Simulation summary

NbMnP (Pnma, No. 62), under uniaxial strain of -3% in the [010] direction | DFT (PBE) | DOS within ~0.4 eV of E_F 0.758 states/eV per atom | electron spin polarization in an energy window around E_F -39.60 % | largest on-site spin moment 1.255 Bohr magnetons | energy difference ΔE with respect to the unstrained lattice 3.632 meV atom⁻¹ | axial stress under uniaxial loading (tensile positive) -3.217 GPa [measured: unstrained NbMnP (Pnma): ordered moment 1.2 μB (for Mn)]
EuBi3 (P4/mmm, No. 123), biaxially strained by -0.75% in the (001) plane | WC | DOS within ~0.4 eV of E_F 1.107 states/eV per atom | largest on-site spin moment 6.745 Bohr magnetons
Ta3VSe10 (Cm, No. 8) | DFT (PBEsol) | DOS within ~0.4 eV of E_F 0.516 states/eV per atom
CoFe2O4 (Fd-3m, No. 227) | RPBE | DOS within ~0.4 eV of E_F 0.700 states/eV per atom | electron spin polarization in an energy window around E_F -92.56 % | largest on-site spin moment 2.225 Bohr magnetons
Ga3Ni3P4Cl4 (Imm2, No. 44) | DFT (PBE) | DOS within ~0.4 eV of E_F 0.319 states/eV per atom
TlSe (I4/mcm, No. 140), constrained to the TlTe lattice | DFT (r2SCAN) (remark: doubtful) | DOS within ~0.4 eV of E_F 0.341 states/eV per atom
In8N7As (Cm) | DFT (r2SCAN) | DOS within ~0.4 eV of E_F 0.049 states/eV per atom
TiMoN2 (P-6, No. 174), under uniaxial strain of -0.5% in the [1-100] direction | rev-vdW-DF2 | DOS within ~0.4 eV of E_F 0.182 states/eV per atom
Ti3Nb3Al2C4 (P-3m1) | rSCAN | DOS within ~0.4 eV of E_F 0.303 states/eV per atom
HfW2Ti5C8 (C2/m, No. 12), +2.25% [010]/[001] shear strain | DFT (r2SCAN) | DOS within ~0.4 eV of E_F 0.247 states/eV per atom | energy difference ΔE with respect to the unstrained lattice 3.637 meV atom⁻¹ | shear stress component 4.932 GPa
Ta6NbC7 (R-3m, No. 166), pressure: 12 GPa | DFT (PBEsol) | DOS within ~0.4 eV of E_F 0.302 states/eV per atom
SnMoS2Se2 (P3m1, No. 156), biaxially strained by +1.5% in the (0001) plane | rVV10 | DOS within ~0.4 eV of E_F 0.285 states/eV per atom | energy difference ΔE with respect to the unstrained lattice 4.698 meV atom⁻¹ | average in-plane stress (tensile positive) 1.900 GPa